Simulation summary

- rocksaline MgMoN2: PET-OMat-S (machine-learned potential) (remark: without LO-TO splitting) highest Γ-point phonon frequency 746 cm⁻¹
- Ge3O4 (Pbam): PBEsol (remark: without LO-TO splitting) highest Γ-point phonon frequency 667 cm⁻¹
- BaSrNb2O6 (Fm-3m): HISS (remark: without LO-TO splitting) highest Γ-point phonon frequency 732 cm⁻¹
- TiAl2 (Cmmm): HSE06 (remark: without LO-TO splitting) highest Γ-point phonon frequency 355 cm⁻¹
- Sn4SiGe3 (R3m): PET-OMat-S (machine-learned potential) (remark: without LO-TO splitting) highest Γ-point phonon frequency 312 cm⁻¹
- Sc2SbTe (R3m): PET-MAD-S 1.6 (machine-learned potential) (remark: without LO-TO splitting) highest Γ-point phonon frequency 215 cm⁻¹
- Hf3FeAl4 (P4/mmm): r2SCAN (remark: without LO-TO splitting) highest Γ-point phonon frequency 412 cm⁻¹
- Ga4Se3S (P63mc), -1.2% (0001) biaxial strain: SevenNet-0+D3(BJ) (machine-learned potential) (remark: without LO-TO splitting) highest Γ-point phonon frequency 303 cm⁻¹; vs observed: unstrained Ga4Se3S (alloy, P-6m2): highest zone-centre phonon 324.9 cm⁻¹ (300 K, Raman scattering)
- anhydrite II (CaSO4), uniaxial [100] strain of +0.8%: PBEsol (remark: without LO-TO splitting) highest Γ-point phonon frequency 1124 cm⁻¹; vs observed: unstrained CaSO4 (Cmcm): highest zone-centre phonon 1160 cm⁻¹ (Raman)
- Rh2PdAl (P4/mmm), using the Rh2CuAl cell parameters: PBEsol (remark: without LO-TO splitting) highest Γ-point phonon frequency 327 cm⁻¹
- LiRhF4 (Cmmm): SG4 (remark: without LO-TO splitting) highest Γ-point phonon frequency 556 cm⁻¹
- ZnCrF6 (R-3): SevenNet-0 (machine-learned potential) (remark: without LO-TO splitting) highest Γ-point phonon frequency 550 cm⁻¹
- Zn3HfTi2N6 (C2/m): r2SCAN (remark: without LO-TO splitting) highest Γ-point phonon frequency 682 cm⁻¹
- Pb3MgSnTe5 (R3m): PBEsol (remark: without LO-TO splitting) highest Γ-point phonon frequency 199 cm⁻¹
- Ga3SeP2 (Immm): PET-OMat-S (machine-learned potential) (remark: without LO-TO splitting) highest Γ-point phonon frequency 242 cm⁻¹
- PbSnS3 (C2/m): SevenNet-l3i5 (machine-learned potential) (remark: without LO-TO splitting) highest Γ-point phonon frequency 323 cm⁻¹
- RuPtO4 (Cmmm), -1.2% (001) biaxial strain: PBEsol (remark: without LO-TO splitting) highest Γ-point phonon frequency 754 cm⁻¹
- IrPdCuGa (F-43m): optPBE-vdW (remark: without LO-TO splitting) highest Γ-point phonon frequency 199 cm⁻¹
- Ba2SrAs2 (P-3m1), +0.75% (0001) biaxial strain: HSE06 (remark: without LO-TO splitting) highest Γ-point phonon frequency 139 cm⁻¹
- GaPSe4 (P-42c): PET-OMat-S+D3(BJ) (machine-learned potential) (remark: doubtful: it relaxed to a cell whose proportions differ from the given one's by over 8%; without LO-TO splitting) highest Γ-point phonon frequency 421 cm⁻¹
- Na2SrSnTe4 (I-42m): HSE12s (remark: without LO-TO splitting) highest Γ-point phonon frequency 192 cm⁻¹
- Cd5HgZn2Te8 (P3m1): Stillinger-Weber (force field) (remark: without LO-TO splitting) highest Γ-point phonon frequency 263 cm⁻¹
- CaFe2Al3 (P4/mmm), using the CaRu2Al3 cell parameters: SevenNet-0 (machine-learned potential) (remark: without LO-TO splitting) highest Γ-point phonon frequency 282 cm⁻¹
- W2Mo2S7Se (P3m1), +1.5% (0001) biaxial strain: rVV10 (remark: without LO-TO splitting) highest Γ-point phonon frequency 434 cm⁻¹